Computed values

PBEsol+D3 predicts that Si2N2O in Cmc21 (-3% biaxial strain in the (010) plane) has a computed bandgap of 5.62 eV.

optB88-vdW predicts that a two-dimensional structure of ordered W0.5Mo0.5Se2 has an electron affinity (EA) of 4.00 eV.

SevenNet-l3i5+D3(BJ) (machine-learned potential) predicts that monoclinic LiZnN in #14 has a Debye temperature from elastic wave velocities of 435.0 K.

PBEsol gives Sn3Bi2 in Pn-3m (at 0.5 GPa) an average volume per atom of 36.9 A^3/atom.

Experiment gives ZnO (zincite, P63mc) a density of 5.66 g/cm³ (293 K). LDA predicts that tetragonal ZnO in #136 has a unit cell dimension a of 5.457 Å, a c-axis length of 3.214 Å, a mass per unit volume of 5.647 g/cm3 and a mean nearest-neighbor separation of 1.918 Å.

LDA+SOC predicts that SnSiGe2 in P3m1 (+3% uniaxial strain along [11-20], other dimensions held) has a density of states within about 0.2 eV of the Fermi energy of 0.071 states/eV per atom.

PBE predicts that trigonal TaPtS2Se2 in #164 (remark: doubtful: it includes the strain energy of another functional's geometry) has a formation energy of -0.58 eV atom⁻¹.

Experiment gives unstrained HfO2 (P21/c) a volume of 11.53 Å³/atom (diffraction). CHGNet 0.3.0 (machine-learned potential) predicts that HfO2 in Pca21 (+0.75% biaxial strain in the (001) plane) has an average volume per atom of 11.4 A^3/atom.

rVV10 predicts that hexagonal Si2CGe in #187 (at 3 GPa) has an average volume per atom of 19.4 A^3/atom.

Experimentally, PbTe (Fm-3m) has a density of 8.16 g/cm³ (given as specific gravity) and a = 6.462 Å (298 K). PBEsol gives rock-salt PbTe in #225 a mass per unit volume of 8.341 g/cm3, a mean nearest-neighbor separation of 3.218 Å, a unit cell dimension a of 6.436 Å and a mean distance d_avg of the 6 nearest atoms from the Te site of 3.218 Å.

Experiment gives unstrained GeTe (rhombohedral, R3m) a highest zone-centre phonon of 123 cm⁻¹ (A1 mode, Raman). PBE predicts that rhombohedral GeTe (-2.4% biaxial strain in the (10-10) plane) (remark: without LO-TO splitting) has a maximum zone-center phonon frequency (no LO-TO splitting) of 167 1/cm.

PBE gives Pr2YFe13C2 in P6/mmm an average volume per atom of 13.6 A^3/atom.

PET-MAD-S 1.6 (machine-learned potential) predicts that tetragonal KAlF4 in #119 has a wavenumber of the lowest-lying optical phonon at the Brillouin zone centre (negative if imaginary) of -52.68 1/cm.

LDA predicts that hexagonal ZrMoS4 in #187 has an average volume per atom of 18.7 A^3/atom.

PBEsol gives monoclinic PdNi3Ge4 in #6 (at 6 GPa) a computed bandgap of 0.00 eV.

r2SCAN+rVV10 gives Mn2GaAl2Pb in P4mm a density of states within about 0.2 eV of the Fermi energy of 0.534 states/eV per atom, a DOS spin polarization near E_F of -31.84 % and a largest on-site spin moment of 3.193 μ_B.

LDA+SOC predicts that monoclinic Sn3GePb3 in #8 has a density of states within about 0.4 eV of the Fermi energy of 0.185 states/eV per atom.

GLLB-SC predicts that trigonal ordered Ga0.5Al0.5N in #156 (+2% biaxial strain in the (0001) plane, other dimensions held) has a hole effective mass (harmonic mean over directions) of 0.629 m_e.

In experiments on unstrained SnP3 (R-3m), a = 7.366 Å (XRD) and the density is 4.1 g/cm³ (273 K). PBE gives rhombohedral SnP3 in #166 (+4.5% uniaxial strain along [0001]) a unit cell dimension a of 7.392 Å, a c-axis length of 11.26 Å, a mass per unit volume of 3.958 g/cm3, a mean nearest-neighbor separation of 2.349 Å, a d_min(Sn–first shell) of 2.707 Å and a distance from tin to the furthest atom in its first coordination sphere of 3.042 Å.

GFN1-xTB (tight binding) predicts that monoclinic In7P5As2 in #5 (C2 order with 48% unlike pairs) has a modulus of rigidity (Hill average) of 20.97 GPa, a Young's modulus (Voigt–Reuss–Hill average) of 56.63 GPa, a Voigt-Reuss-Hill Poisson ratio ν_VRH of 0.350, a Vickers hardness (empirical model) of 3.167 GPa, a v_L (polycrystal) of 4.319 km/s and a polycrystalline transverse sound velocity of 2.074 km/s.

PBEsol gives orthorhombic InGa2As3 in #44 a unit cell dimension a of 4.098 Å, a unit-cell edge length b of 12.29 Å, a c-axis length of 5.806 Å, a mass per unit volume of 5.439 g/cm3, a mean nearest-neighbor separation of 2.476 Å and a d_min(As–first shell) of 2.449 Å.

PBEsol predicts that monoclinic ordered Ge1.5Si1.5N4 in #5 (-3% uniaxial strain along [001], other dimensions held) has a computed bandgap of 3.14 eV.

PET-OMat-S+D3(BJ) (machine-learned potential) gives NaLi5Bi2 in P3m1 an average volume per atom of 21.1 A^3/atom.

r²SCAN gives CuMg4P3 in P-6m2 (at 1 GPa) an average volume per atom of 18.4 A^3/atom.